First-principles data

We ran HSE06+D3 on C10H8I2N2Pt [C2/c] (at 2 GPa) and found that its mean atomic volume is 11.7 Å³/atom. In the lab, C10H8I2N2Pt (C2/c) at ambient pressure shows a volume of 13.24 Å³/atom (295 K, diffraction).
We ran HSE06 on Al5As4Sb [I-4] (+0.75% uniaxial strain along [001]) and found that its mean atomic volume is 24.1 Å³/atom.
When HfZr2Ag [P4/mmm] is calculated with r2SCAN, the mean atomic volume is 21.4 Å³/atom.
We ran PBEsol on AlPd₆Te [P4/mmm] and found that its mean atomic volume is 15.2 Å³/atom.
When BaLi₂Si [P6₃/mmc] is calculated with PET-MAD-S 1.6 (machine-learned potential), the mean atomic volume is 24.2 Å³/atom. As measured, BaLi2Si (Pmmn) has a volume of 25.00 Å³/atom (diffraction).
When La4RhAg2In [R-3m] (+1% biaxial strain in the (0001) plane) is calculated with PBEsol, the mean atomic volume is 26.1 Å³/atom.
When MnAg₂ [C2/m] is calculated with PET-OMat-S (machine-learned potential), the mean atomic volume is 17.0 Å³/atom.
We ran PBEsol on ZrMn₂Al₅ [I4/mmm] and found that its mean atomic volume is 14.8 Å³/atom.